DFT results

Q: What does r2SCAN+rVV10 give for the (010) face of Tl₂Ag₂GeTe₄ (space group Fmm2)?
A: The ionization energy is 4.5 eV.

Q: What does the study of a defect (r2SCAN+rVV10, along one configuration coordinate) give for Zr on Nb's site in NbSe2Br2 (space group P-1)?
A: The defect's Huang-Rhys factor is 9.6 and the room-temperature width of the acceptor's emission band is 0.28 eV.

Task: estimate the HSE06 result for RuSe2 (space group Pa-3).
Answer: complexity factor of the holes in HSE06 6.0, hole mass in HSE06, in the lightest direction 2.70 mₑ, hole mass in HSE06, in the heaviest direction 2.70 mₑ, least vertical distance from the holes' band to the next, near its edge, in HSE06 0.00 eV, assured complexity factor of the holes in HSE06 5.0 and assured density-of-states mass of the holes in HSE06 7.25 mₑ

Q: What does r2SCAN+rVV10 give for Ni at an interstitial site in ordered Mg₀.₂₅Cd₀.₇₅Te (space group Amm2)?
A: The binding energy of one added Ni atom is -1.93 eV, the volume that one added Ni atom takes up is 2.6 Å³ and the change of the cell's net moment with one Ni atom added is 0.00 μB.

Task: estimate the r²SCAN result for Sc₅SnTe₅ (space group C2/m).
Answer: density 5.38 g/cm³, energy above competing phases 18 meV/atom, cohesive energy 4.45 eV/atom and states at Fermi level 0.28 per eV per atom

Q: What does r²SCAN give for LaRh2B2N (space group I4/mmm)?
A: The density is 8.36 g/cm³, the energy above competing phases is -32 meV/atom, the cohesive energy is 6.39 eV/atom and the states at Fermi level is 0.15 per eV per atom.

Task: estimate the r2SCANh result for NaInSn₂ (space group P2₁2₁2₁).
Answer: net magnetic moment 0.0 μB/atom

Q: What does r²SCAN give for Mn13Fe2 (space group P-421m)?
A: The net magnetic moment is 0.0 μB/atom.

Task: estimate the r²SCAN result for the (112̄2) face of Zr₅Sn₃P (space group P6₃/mcm).
Answer: surface energy 1.5 J/m2

Q: What does r²SCAN give for Ho3Ru2Ge3 (space group Cmcm) (remark: 4f moments left out)?
A: The net magnetic moment is 0.0 μB/atom.

Q: What does r²SCAN give for Mn₁₃Si₃ (space group P4mm)?
A: The volume is 13 Å³/atom.

Task: estimate the HSE06 result for MnB₁₂S₁₁O₅₄ (space group P1).
Answer: theoretical band gap 2.5 eV

Q: What does r²SCAN give for La3OsO7 (space group Cmcm)?
A: The shear modulus is 66 GPa and the Young's modulus is 169 GPa.

Task: estimate the r2SCAN+rVV10 result for Y₂AsO (space group Pmmn).
Answer: net magnetic moment 0.0 μB/atom

Task: estimate the HSE06 result for CdBeS₂ (space group I4̄2d).
Answer: theoretical band gap 3.6 eV

Task: estimate the band alignment in G0W0 (on r2SCAN's bands) result for the (100) face of PrBi₂O₄Cl (space group P4/mmm) (against: CdTe) (remark: 4f levels left out).
Answer: ionisation energy by G0W0 6.48 eV, electron affinity by G0W0 3.89 eV, barrier for electrons from CdTe by G0W0 0.60 eV, barrier for holes from CdTe by G0W0 0.19 eV and limiting barrier from CdTe by G0W0 0.19 eV

Q: What does HSE06+D3 give for CsYHgS₃ (space group Cmcm)?
A: The theoretical least direct gap is 3.12 eV, the theoretical band gap with spin-orbit coupling is 3.10 eV, the density is 5.31 g/cm³ and the energy above competing phases is 10 meV/atom.

Task: estimate the r²SCAN result for the (101̄1) face of Ni₂Si (space group P6̄2m) (no spin).
Answer: work function 4.7 eV
As measured, Ni2Si (Pnma) has a work function of 4.94 eV.

Q: What does RPBE give for the (131) face of ZrGa2-type TiAl₂?
A: The adsorption energy of N by RPBE is -1.63 eV.

Task: estimate the r2SCAN+rVV10 result for Zn2Sn2SbP3 (space group C2).
Answer: density 4.98 g/cm³, energy above competing phases 32 meV/atom and cohesive energy 3.15 eV/atom

Q: What does r²SCAN give for the (101) surface of SrPd2Zn2 (space group I4/mmm)?
A: The surface energy is 1.1 J/m2.

Q: What does r²SCAN give for Sc₄AsSe₄ (space group I4/m)?
A: The density is 4.69 g/cm³, the energy above competing phases is 78 meV/atom, the cohesive energy is 5.04 eV/atom and the states at Fermi level is 0.30 per eV per atom.

Q: What does DD-r2SCANH give for NH₄(HF)₃F (space group R3c)?
A: The theoretical band gap is 14.2 eV.

Task: estimate the r2SCANh result for Bi17Sc6InO36 (space group P1).
Answer: theoretical band gap 3.5 eV

Task: estimate the an estimate of Ce³⁺'s light (PBEsol ΔSCF and a learned potential's force constants, scaled to measurement) result for BaSe2O5 (space group P21/c).
Answer: estimated energy of Ce³⁺'s 5d-4f emission 3.38 eV

Q: What does r2SCAN+rVV10 give for a neutral vacant As site in RuAsS (space group P2₁)?
A: The change of the net moment by a vacancy is 0.00 μB.

Q: What does G0W0@r2SCAN (with r2SCAN's spin-orbit coupling added) give for AgCd2GaS4 (space group Pmn21)?
A: The theoretical least direct gap by G0W0 with spin-orbit coupling is 2.40 eV and the theoretical excess of the least direct gap over the band gap by G0W0 with spin-orbit coupling is 0.00 eV.

Q: What does r²SCAN give for MgTa₂Pd₉ (space group I4/mmm)?
A: The density is 12.17 g/cm³, the energy above competing phases is 51 meV/atom, the cohesive energy is 5.03 eV/atom and the states at Fermi level is 0.25 per eV per atom.

Q: What does r2SCAN+rVV10 give for famatinite Cu3SbS4 (space group I-42m)?
A: The elongation of the equilibrium shape is 1, the flatness of the equilibrium shape is 1.04, the share of the equilibrium shape on its main form of face is 48 %, the mean surface energy of the equilibrium shape is 0.49 J/m², the formation energy of a 5 nm particle is -0.234 eV per atom and the sphericity of the equilibrium shape is 0.93.

Q: What does r²SCAN give for KAlTe₂ (space group I4/mcm)?
A: The electronic permittivity by r2SCAN is 5.71.

Q: What does r2SCAN+U, scaled to measurement give for Ca3Sn2O7 (space group Cmc21)?
A: The energy of Mn²⁺'s emission from r2SCAN+U is 2.07 eV.

Q: What does r²SCAN give for the (001) surface of PrPdSb2 (space group P4/nmm)?
A: The surface energy is 0.8 J/m2.